Calculated properties

r2SCAN meta-GGA gives HfRu2N3 in P-3m1 a volume of 10.2 Å³ per atom.

PET-MAD-S 1.6 (machine-learned potential) predicts that In₈N₇As in Cm (+1% equibiaxial strain in (100)) has a volume of 17.0 Å³ per atom.

Measurements on VTaO5 (Pnma) find a volume of 16.19 Å³/atom (diffraction). DFT (PBE) predicts that VTaO₅ in Pm has a volume of 12.9 Å³ per atom.

MACE-MPA-0 (machine-learned potential) predicts that Rb5AgTe3 in P-62m (at 2 GPa) has a volume of 41.8 Å³ per atom.

PET-OMAD-S (machine-learned potential) gives wurtzite SiGe in P63mc a volume of 21.2 Å³ per atom.

PET-MAD-S 1.6 (machine-learned potential) predicts that Al₂Ga₂N₃As in Cm has a volume of 13.3 Å³ per atom.

DFT (PBEsol) gives AlGaInSb₃ in Imm2 ([001] axis strained uniaxially by -0.5%) a volume of 30.6 Å³ per atom.

DFT-LDA predicts that ordered InP₀.₂₅Sb₀.₇₅ in P4̄m2 has a volume of 31.4 Å³ per atom.